DFT results

Q: What does SCAN give for MoZrN2 (space group P4/mmm) (on the lattice of HfZrN2)?
A: The computed band gap is 0.0 eV.

Q: What does rev-vdW-DF2 give for TiSnP2I2 (space group Pm) (at the lattice parameters of HfSnP2I2)?
A: The computed band gap is 0.0 eV.

Q: What does DFT (LDA) give for GeSi9 (space group Imm2) ([100]–[001] shear strain: +2.25%)?
A: The computed band gap is 0.3 eV.

Task: estimate the DFT-PBEsol result for InScSe2 (indium scandium selenide) (space group I4/mcm).
Answer: computed band gap 0.3 eV

Task: estimate the DFT-PBE result for ruthenium nitride (space group P-62m) (at the lattice parameters of TaN).
Answer: computed band gap 0.0 eV

Q: What does HSE03 give for Ta3VO10 (space group Pm) (+3.6% biaxial strain in the (001) plane)?
A: The computed band gap is 2.7 eV.

Task: estimate the DFT-PBE result for HfSnO4 (hafnium tin oxide) (space group R-3m).
Answer: computed band gap 2.4 eV

Q: What does DFT-PBEsol give for MgZn2O3 (magnesium zinc oxide) (space group Imm2) ([001]–[100] shear strain: +5.4%)?
A: The computed band gap is 1.3 eV.
Measurements on MgZn2O3 (alloy, P63mc) find a band gap of 3.99 eV (film, optical transmission).

Task: estimate the DFT-HSE06 result for Sn2SSe3 (space group P3m1) (at 3 GPa).
Answer: computed band gap 0.9 eV

Q: What does mBJ give for lithium hafnate (space group Immm)?
A: The computed band gap is 5.7 eV.

Task: estimate the BLYP result for GeSiN2O (space group Cc) (uniaxial strain ε = -2% along [010]).
Answer: computed band gap 3.3 eV

Task: estimate the PBE+D3(BJ) result for MoCrO3S3 (space group Pm) (at p = 1.5 GPa).
Answer: computed band gap 0.0 eV